Simulation summary

With GGA-PBEsol, we obtain for Ca₄GeTe₅ [I4] a formation energy from the elements of -1.32 eV per atom.

Calculations on WMoRu₄Ag₂ [Amm2] with LAK yield a density of states N(E) averaged over approximately EF ± 0.2 eV of 0.916 states/eV per atom.

With HSE06 hybrid DFT, we obtain for Pt₂MgGa [P4/mmm] a formation energy from the elements of -0.88 eV per atom.

With MACE-MPA-0 (machine-learned potential), we obtain for TiAlCo₄ [F4̄3m] a Hill-averaged shear modulus GH of 71.97 GPa, an aggregate Young's modulus Y (VRH) of 192.1 GPa, an elastic stiffness c11 of 268.8 GPa, an elastic stiffness c12 of 155.6 GPa, an elastic stiffness c44 of 84.51 GPa and a VRH Poisson's ratio of 0.334.

With HSE06 hybrid DFT, we obtain for CsGaSe2 [C2/c] a calculated bandgap of 3.51 eV.

With DFT-LDA, we obtain for AlTaO₄ [F4̄3m] (at the lattice parameters of GaTaO₄) a mean high-frequency relative permittivity of 2.236, a static refractive index n(0) averaged over directions of 1.495 and a double refraction (ne − no) of 0.000.

Calculations on BaAuSn₂Ge [I4mm] with DFT-LDA yield a V/N of 25.3 Å^3/atom.

Calculations on ordered HgSe₀.₂₅Te₀.₇₅ [R3m] with PET-OMAD-S (machine-learned potential) (remark: without LO-TO splitting) yield a highest phonon wavenumber at q = 0 (without LO–TO splitting) of 160 1/cm.

With PET-OMAD-S (machine-learned potential), we obtain for Ag₂Sc₂S₃Se [C2] (+2% biaxial strain parallel to (001)) an E_strained − E_unstrained of 2.478 meV/atom and a half-trace of the in-plane stress tensor (compression negative) of 0.800 GPa.

Calculations on SrLaCo₂N₂ [P4̄m2] (at the lattice parameters of SrLaRh₂N₂) with r2SCAN meta-GGA yield a density of states N(E) averaged over approximately EF ± 0.2 eV of 0.364 states/eV per atom, an electron spin polarization in an energy window around EF of -94.41 % and a max. atomic spin moment ms of 1.752 μB.

With GGA-PBEsol, we obtain for Ta₂Si [P6₃/mmc] a density of states N(E) averaged over approximately EF ± 0.2 eV of 0.729 states/eV per atom, a direction-averaged Drude plasma frequency of 5.019 eV, a Drude plasma frequency for light polarized in the basal plane of 4.931 eV, a Drude plasma energy ħω_p along the c axis of 5.192 eV, a direction-averaged ρλ of 9.730 10⁻¹⁶ Ω m² and a ρ0λ within the basal plane of 9.440 10⁻¹⁶ Ω m².

With AM05, we obtain for β-TiCu₃ (under uniaxial strain of -3% in the [010] direction) a density of states N(E) averaged over approximately EF ± 0.2 eV of 0.680 states/eV per atom.

With r2SCAN meta-GGA, we obtain for PdPt4Ag4 [I4/mmm] a density of states N(E) averaged over approximately EF ± 0.4 eV of 0.695 states/eV per atom, a max. Γ phonon freq. (computed cell) of 177.1 1/cm and an alloy formation enthalpy from the I4/mmm parent compounds Pd₅Ag₄ and Pt₅Ag₄ of 7.698 meV/atom.

Calculations on CsHgSb [R3m] with r2SCAN meta-GGA yield a ρ_calc of 5.858 g/cc, a mean nearest-neighbour distance of 3.087 Å, an a-axis length of 4.872 Å, a lattice parameter c of 18.83 Å and an avg. NN distance at the Hg site (3 neighbors) of 2.831 Å.

Experimentally, unstrained MoS2 (R3m) has a volume of 17.73 Å³/atom (diffraction). Calculations on rhombohedral MoS₂ (under uniaxial strain of -2% in the [11̄00] direction) with DFT-LDA yield a V/N of 16.7 Å^3/atom.

With GGA-PBEsol, we obtain for Zn3STe2 [Cmc21] (remark: without LO-TO splitting) a highest phonon wavenumber at q = 0 (without LO–TO splitting) of 301 1/cm.

In the lab, GaP (F-43m) shows a formation enthalpy of -103.8 kJ/mol (from red phosphorus). With GGA-PBEsol, we obtain for rock-salt GaP a formation energy from the elements of -0.06 eV per atom.

With HSE06 hybrid DFT, we obtain for NaCa₂AsO [P4/mmm] a calculated bandgap of 1.70 eV.

Calculations on BaAuZn2Si [I4mm] with HSE06 hybrid DFT (remark: without LO-TO splitting) yield a highest phonon wavenumber at q = 0 (without LO–TO splitting) of 265 1/cm.

Calculations on H₂InI₂Br₃ [P1] with r2SCAN+D3(BJ) yield a max. Γ phonon freq. (computed cell) of 2133 1/cm and an alloy formation enthalpy from the P1 parent compounds H₂InI₅ and H₂InBr₅ of 11.14 meV/atom.

With HSE06 hybrid DFT, we obtain for ZrMg₅ [P2/m] a V/N of 22.3 Å^3/atom.

Calculations on Li₄OBr₂ [I4/mmm] (under uniaxial strain of +1.5% in the [110] direction) with PET-MAD-S 1.6 (machine-learned potential) yield a frequency of the lowest Γ-point optical mode (negative values denote imaginary frequencies) of 84.66 1/cm.

With SCAN, we obtain for LaTaN₂O [Fmm2] a V/N of 13.2 Å^3/atom.

Calculations on ordered VI₀.₂₅Br₁.₇₅ [P3m1] with rVV10 (remark: not the ground state) yield a calculated bandgap of 1.14 eV.